HSE06 hybrid DFT predicts that CaPb$_{3}$Te$_{2}$Br$_{4}$ (No. 6) (remark: doubtful: it includes the strain energy of another functional's geometry) has an energy of mixing from Pb2TeBr2 and Ca2TeBr2 in the R-3m structure of -6.062 meV/atom.
PBEsol+D3 gives Ag$_{3}$SeF (No. 146) (remark: doubtful: it relaxed to a cell whose proportions differ from the given one's by over 8%) a volume of 17.9 Å³/atom.
HSE06 hybrid DFT gives Ga$_{4}$PAs$_{2}$Sb (No. 82) (ε = -3% along [110], all other strain components zero) (remark: without LO-TO splitting) a top optical phonon of 360 cm-1.
Experiment gives unstrained YC2 (I4/mmm) a band gap of 0 eV (a metal, no gap). HISS predicts that tetragonal yttrium dicarbide (under biaxial strain of +2% in the (001) plane, other dimensions fixed) has a calculated band gap of 0.00 eV.
DFT (PBEsol) gives ScGe$_{2}$ (scandium digermanide) (No. 63) a lowest optical phonon at the zone centre (negative if imaginary) of 87.54 cm⁻¹.
r2SCAN meta-GGA predicts that SrAuSb (P-6m2) has a density of states within about 0.2 eV of the Fermi level of 0.143 states/eV per atom.
N12 predicts that Zn2SnTe2Se2 (P2) (at 6 GPa) has a lowest optical phonon at the zone centre (negative if imaginary) of 44.55 cm⁻¹.
DFT (PBEsol) gives MgPtZn (Amm2) a phonon-limited resistivity at 300 K of 8.0 μΩ cm.